Calculations on YIn in Cmcm with HSE (remark: doubtful: it relaxed to a cell whose proportions differ from the given one's by over 8%) yield a calculated band gap of 0.00 eV.
Calculations on Sr4ZnIn in P4/mmm (+1.2% uniaxial strain parallel to [001]) with SevenNet-0 (machine-learned potential) yield a volume of 40.2 Å³/atom.
With r2SCAN+SOC, we obtain for CsRb3Br8 in Cm a formation energy of -1.48 eV/atom.
With LDA, we obtain for TiSeTe in P6_3mc a volume of 23.7 Å³/atom.
Calculations on 3R-molybdenum ditelluride (3 GPa) with MGGAC yield a calculated band gap of 0.75 eV. In the lab, MoTe2 (phase not stated) at ambient pressure shows a band gap of 1.0 eV (bulk).
Calculations on rock-salt scandium monoselenide in Fm-3m ((001)-plane biaxial strain: +2%) with HSE yield a volume of 20.8 Å³/atom. Experiment gives unstrained ScSe (Fm-3m) a volume of 20.09 Å³/atom (diffraction).
With LDA, we obtain for NaLiCdO2 in C2/m (+2.25% biaxial strain in the (001) plane) a calculated smallest direct gap of 1.007 eV.
With PET-OMat-S (machine-learned potential), we obtain for Cs2TiF4Cl2 in C2/m (1 GPa) (remark: without LO-TO splitting) a highest zone-center phonon of 568 cm-1.
With r²SCAN, we obtain for Zr2InSn in P4/mmm a resistivity times mean free path, ρλ (along c) of 22.91 10⁻¹⁶ Ω m².
With HSE, we obtain for cobalt monoboride in I4_1/amd a calculated band gap of 0.00 eV. Measurements on CoB (Pnma) find a band gap of 0 eV (a metal, no gap).
Calculations on AgHg2InSe4 in I-42m with HSE yield a calculated smallest direct gap of 0.377 eV and a hole mass (harmonic mean over directions) of 0.118 m_e.
With r2SCAN+rVV10, we obtain for V3Fe in Pm-3n ((001)-plane biaxial strain: -2.25%) a density of states within about 0.2 eV of the Fermi level of 0.744 states/eV per atom, an energy relative to the unstrained cell of 20.19 meV/atom and a mean in-plane stress, positive in tension of -12.26 GPa.
With GGA-PBEsol, we obtain for TaVN2 in Cmc2_1 (remark: without LO-TO splitting) a highest zone-center phonon of 679 cm-1.
With HSE, we obtain for Sc3Ti3W2Zn4 in I4/mmm (remark: doubtful: the cell and its end members may not have kept one structure) an energy of mixing from Ti3WZn2 and Sc3WZn2 in the P4/mmm structure of -4.019 meV/atom.
With GGA-PBEsol, we obtain for GaAlAsSb in Pmm2 (-0.5% biaxial strain in the (001) plane) a volume of 25.7 Å³/atom.
With HSE, we obtain for Ga3SbS3 in Cm a calculated band gap of 0.81 eV.